At the PBEsol level, L12 Pt3Sn (Pm-3m) (+1% biaxial strain in the (001) plane) shows a lowest zone-centre optic mode frequency (negative when imaginary) of 83.77 cm-1. According to optPBE-vdW, PSi (No. 166) (pressurized to 4.5 GPa) (remark: without LO-TO splitting) has a highest optical phonon frequency at Γ of 558 cm-1. As measured, PSi (Cmc21) at ambient pressure has a highest zone-centre phonon of 554 cm⁻¹ (polarised Raman).